Simulation summary

| Crystal | Symmetry | Case | expt. | Method | Remark | Result |
|---|---|---|---|---|---|---|
| Cu2Au10Ca | #2 | neutral N(i) center, 26-atom supercell | - | HSEsol | - | near-Fermi-level density of states (DOS, window half-width ≈ 0.4 eV) 0.242 states/eV per atom |
| Sr2Ti2As2OF2 | I4/mmm | (100) surface, 8.0 Å film | - | DFT (PBEsol) | - | valence band maximum below the vacuum level 2.9 eV |
| Sc6Zn5Si | Cmmm | - | - | r²SCAN+D3(BJ) | - | cell volume per atom 18 Å³/atom |
| scheelite-type MoCaO4(001) slab | #88 | 5.7 Å slab | - | HSE06@PBE | - | electron affinity (EA) 3.0 eV |
| AlZrSr2O6 | #225 | neutral Zr(Sr) center, 30-atom supercell | - | HISS | - | near-Fermi-level density of states (DOS, window half-width ≈ 0.4 eV) 0.252 states/eV per atom |
| TiCaSeO6 | #149 | - | - | MACE-MPA-0 (machine-learned potential) | - | cell volume per atom 12 Å³/atom |
| Ni3Co2RuTa2 | #38 | - | - | DFT (PBEsol) | - | magnetic moment per atom 0.1 Bohr magnetons per atom |
| InZr4GeN2(11-20) slab | #187 | 4.9 Å slab | - | DFT (PBEsol) | - | near-Fermi-level density of states (DOS, window half-width ≈ 0.2 eV) 0.690 states/eV per atom |
| Mg3HgO2S2 | C2 | - | - | TPSS | - | electron effective mass m* 0.23 m₀ |
| MoTiSi | #62 | neutral N(i) center, 24-atom supercell, referenced to the pure elements | - | vdW-DF-C09 | doubtful: it includes the strain energy of another functional's geometry | formation energy E_f -0.8 eV |
| ordered CdSe0.5Te0.5(100) slab | #31 | 8.9 Å slab | - | DFT-LDA | doubtful: it includes the strain energy of another functional's geometry | surface energy per unit area 0.4 J m⁻² |
| AlCr4CuSe8 | #216 | I(Se) center (next to 3 Cr and 1 Cu), dopant: I, 6.25% | - | DFT (PBEsol) | doubtful: the moment doesn't fit the electron count, so bands are partly filled on this k-mesh | net spin magnetisation per cell 24.12 Bohr magnetons; maximum local spin moment 2.969 Bohr magnetons |
| delafossite AlAgO2 | #166 | Ru(Al) center, 1-in-7 replacement | undoped AlAgO2 (3-layer polytype, R-3m): band gap = 3.2 eV (powder, diffuse reflectance) | hybrid DFT (HSE06) | - | calculated width of the largest electronic gap close to EF 1.944 eV; calculated E_gap (HOMO-LUMO) 1.944 eV; net spin magnetisation per cell 1 Bohr magnetons; maximum local spin moment 0.877 Bohr magnetons |
| Ti10Ga6N | P-31m | Nb substituting for Ti (site 1 of 3), 1 in 20 | - | DFT (PBEsol) | - | near-Fermi-level density of states (DOS, window half-width ≈ 0.4 eV) 0.881 states/eV per atom |
| RhNb(110) slab | #11 | 9.5 Å slab | - | DFT (PBEsol) | - | vacuum work function 4.4 eV |
| Zn2SrF6(11-20) slab | #162 | 8.0 Å slab | - | hybrid DFT (HSE06) | - | electron affinity (EA) 2.7 eV |